First-principles data

With PET-OMat-S (machine-learned potential), we obtain for In2B3As2Sb3 (space group Cm) (remark: without LO-TO splitting) a highest optical phonon frequency at Γ of 621 cm^-1.

Calculations on Cu2MnPbS4 (space group I-42m) with MACE-MPA-0 (machine-learned potential) (remark: without LO-TO splitting) yield a highest optical phonon frequency at Γ of 311 cm^-1.

As measured, unstrained NaCl (cubic, Fm-3m) has a zone-centre TO phonon of 164 cm⁻¹. With PBEsol, we obtain for NaCl (space group Fm-3m) (using the NaBr cell parameters) (remark: without LO-TO splitting) a highest optical phonon frequency at Γ of 95 cm^-1.

In the lab, MoSSe (Janus 2H-type monolayer, P3m1) shows a highest zone-centre phonon of 441 cm⁻¹ (monolayer, 298 K, Raman). With rev-vdW-DF2, we obtain for MoSSe (space group P6_3mc) (+2.4% equibiaxial strain in (0001), other strain components zero) (remark: without LO-TO splitting) a highest optical phonon frequency at Γ of 416 cm^-1.